{"compound": "ordered Hg₀.₅Zn₀.₅S", "space_group": "P3m1", "method": "DFT (r2SCAN)", "mean atomic volume [Å³/atom]": 22.6}
{"compound": "α-vanadium pentoxide", "system": "(001) in-plane biaxial strain of -2.4%", "method": "MACE-MPA-0+D3(BJ) (machine-learned potential)", "energy difference ΔE with respect to the unstrained lattice [meV per atom]": 10.31, "average in-plane stress (tensile positive) [GPa]": -5.029}
{"compound": "fluorite-type platinum dialuminide", "space_group": "Fm3̄m", "method": "DFT (PBE)", "mean atomic volume [Å³/atom]": 17.5, "experimental value": "volume 17.20 Å³/atom (diffraction)"}
{"compound": "WC-type NbN", "space_group": "P-6m2", "method": "PET-OMAD-S (machine-learned potential)", "bulk modulus B [GPa]": 295, "experimental value": "NbN (hexagonal epsilon, P63/mmc): bulk modulus 373 GPa (ceramic, 300 K, ultrasonic measurements)"}
{"compound": "Cd₄Zn₃S₇", "space_group": "Imm2", "method": "Stillinger-Weber (force field)", "remark": "without LO-TO splitting", "highest optical phonon frequency at Γ [cm-1]": 456}
{"compound": "Co2Cu3", "space_group": "R-3m", "system": "+3% biaxial strain in the (0001) plane", "method": "LAK", "calculated bandgap [eV]": 0.00}
{"compound": "Ag₃Al₅", "space_group": "Amm2", "method": "EAM (force field)", "VRH shear modulus G [GPa]": 28.79, "E_VRH [GPa]": 78.96}
{"compound": "NbSiC₂", "space_group": "P3m1", "method": "DFT (PBE)", "N(E) within ~0.2 eV of EF [states/eV per atom]": 0.377}
{"compound": "Y₃C₂Br", "space_group": "P3̄m1", "system": "(0001) in-plane biaxial strain of +1.5%", "method": "DFT (r2SCAN)", "calculated bandgap [eV]": 0.47}
{"compound": "Ag₉InSnSb", "space_group": "P4mm", "method": "DFT (r2SCAN)", "N(E) within ~0.4 eV of EF [states/eV per atom]": 0.298}
{"compound": "Cd3ZnSe4", "space_group": "P-43m", "method": "HSE06@PBE", "calculated smallest valence-to-conduction band gap at the same k-point [eV]": 1.595}
{"compound": "ordered Zr₀.₅Ti₄.₅Ge₃", "space_group": "Amm2", "system": "(010) in-plane biaxial strain of +1.6%", "method": "vdW-DF-cx", "calculated bandgap [eV]": 0.00}
{"compound": "KScO₂", "space_group": "R3̄m", "system": "(0001) in-plane biaxial strain of +0.8%", "method": "MACE-MPA-0 (machine-learned potential)", "mean atomic volume [Å³/atom]": 14.3}
{"compound": "Ga₂PN", "space_group": "P4̄m2", "method": "DFT (PBE)", "mean atomic volume [Å³/atom]": 15.8}
{"compound": "CaTiCo10", "space_group": "P6/mmm", "system": "-4.5% biaxial strain in the (0001) plane", "method": "DFT (PBE)", "remark": "doubtful", "lattice parameter a [Å]": 4.559, "unit-cell edge length c [Å]": 8.200, "crystal density [g/cm³]": 7.620, "average nearest-neighbor distance ⟨dNN⟩ [Å]": 2.390, "shortest Ca–X distance (X in the first shell) [Å]": 2.632, "largest Ca–ligand distance in the first coordination shell [Å]": 2.632}
{"compound": "TlGaPAs", "space_group": "R3m", "method": "rSCAN", "calculated bandgap [eV]": 0.00}